Calculated properties

famatinite Cu3SbS4 [I-42m] by r2SCAN meta-GGA -> formation energy per atom -0.31 eV atom⁻¹ [measured: formation enthalpy = -248 kJ/mol (powder, 298 K, EMF)]
Ca3HfAu4InBi3 [P-43m] by r2SCAN meta-GGA -> magnetic moment per atom 0.00 μ_B/atom
TiTc3O12 [Im-3m] by r2SCAN meta-GGA -> calculated density 4.21 g/cc, decomposition energy ΔE_d (compound minus competing phases) 143 meV per atom, cohesive energy 5.20 eV atom⁻¹, electronic density of states at the Fermi level N(E_F) 0.16 per eV per atom
Bi2NiO5 [Pna2_1] by r²SCAN+U+rVV10 -> atomic volume 12.5 A^3/atom
Tl4O(CO3) [P2_1] by r2SCAN meta-GGA -> formation energy per atom -0.99 eV atom⁻¹
V2Au3P3 [C2/m] by r²SCAN+rVV10 -> atomic volume 15.1 A^3/atom
Zn4PF5 [P2_1] by r²SCAN+rVV10 -> magnetic moment per atom 0.00 μ_B/atom
Y2ZnRuO6 [P2_1/c] by r2SCAN meta-GGA (remark: the magnetic order is undecided) -> largest local moment 1.10 μ_B, saturation magnetisation μ_0M_s 0.00 T, FM stabilisation energy against the most favourable competing order -1 meV per magnetic atom
Bi2ZnZrO6 [Cc] by r²SCAN+rVV10 -> atomic volume 13.6 A^3/atom
Ti3Ru2O10 [P4_2/mnm] by r²SCAN+U -> magnetic moment per atom 0.00 μ_B/atom
Mg4SnO5 [I4] by r²SCAN+rVV10 -> atomic volume 11.4 A^3/atom
Zr2Ta2Mn3 [P6/mmm] by r2SCAN meta-GGA -> stabilisation energy of non-collinear magnetic order with respect to the lowest-energy collinear order 0.0 meV per magnetic atom, energy gain of noncollinear order at fixed geometry 0.0 meV per magnetic atom, energy lowering from the most stable planar or collinear to a non-coplanar spin structure 0.0 meV per magnetic atom, stabilization energy of the most stable spin configuration found, collinear or not, relative to the trial's own configuration 0.0 meV per magnetic atom, resultant moment per magnetic site with spin orientations relaxed 0.80 μ_B, μ₀M (noncollinearity allowed) 0.23 T
FeNbTe [F-43m], double counting: fixed, bands: r2scan, kelvin: 600 by r²SCAN+DMFT at 600 K with a fixed double counting -> percentage of magnetic-ion-derived states at the poorer edge of the DMFT gap E_g, reported as 0 if E_g is zero or set by a wide band 0.00 %
ZrCO4 [C2] by r²SCAN+rVV10 -> magnetic moment per atom 0.00 μ_B/atom
InVO3 [Pcca] by r²SCAN+U -> atomic volume 11.8 A^3/atom
CaMgMn2Ge2 [P4mm] by r2SCAN meta-GGA -> bulk modulus 61 GPa
W3Ni [Ibam] by r2SCAN meta-GGA -> atomic volume 14.5 A^3/atom
SrTiO3 [C2/c] by r2SCAN meta-GGA -> formation energy per atom -3.34 eV atom⁻¹ [measured: SrTiO3 (cubic, Pm-3m): formation enthalpy = -1670.7 kJ/mol (298 K)]
Fe3Co3Pt2 [Amm2] by r2SCAN meta-GGA -> formation energy per atom -0.19 eV atom⁻¹
ZrV2O5 [C2/c] by r²SCAN+U -> calculated density 4.97 g/cc, decomposition energy ΔE_d (compound minus competing phases) 76 meV per atom
NbF [C2/m] by r2SCAN meta-GGA -> magnetic moment per atom 0.00 μ_B/atom
In3WN5 [P2_1] by r2SCAN meta-GGA -> formation energy per atom -0.15 eV atom⁻¹
Ti3Nb2Mn6Al [P-3m1] by r2SCAN meta-GGA -> largest local moment 2.66 μ_B, saturation magnetisation μ_0M_s 0.00 T, magnitude of the spin polarisation of the Fermi-level density of states 0.00 %
Ni2FeF7 [P2_12_12] by r²SCAN+U -> formation energy per atom -2.42 eV atom⁻¹
CaPd4Si2 [P4_2/mnm] by r2SCAN meta-GGA -> calculated density 7.58 g/cc, decomposition energy ΔE_d (compound minus competing phases) 21 meV per atom, cohesive energy 4.74 eV atom⁻¹, electronic density of states at the Fermi level N(E_F) 0.51 per eV per atom
CoBe2 [I4/mmm] by r2SCAN meta-GGA -> formation energy per atom -0.19 eV atom⁻¹
La2O3 [P4_2/mcm], spin-unpolarized by r2SCAN meta-GGA -> calculated density 5.59 g/cc, cohesive energy 6.78 eV atom⁻¹ [measured: La2O3 (P-3m1): density = 6.51 g/cm³ (theoretical full density), cohesive energy = 7.04 eV per atom]
PbZn2O4 [Imma] by r2SCAN meta-GGA -> relative mass loss Δm/m_0 for the first Zn removal step 32.5 %
V2O5 (11-2) [P2_1/c] by r2SCAN meta-GGA -> valence band maximum below the vacuum level 8.68 eV
Th2AsON (01-12) [P3m1] by r²SCAN+rVV10 -> surface energy 1.33 J/m^2
VCo3Pd2 (31-2) [C2/m] by r2SCAN meta-GGA -> surface energy 1.87 J/m^2
Th2C2Sb [C2/c] by r2SCAN meta-GGA -> formation energy per atom -0.73 eV atom⁻¹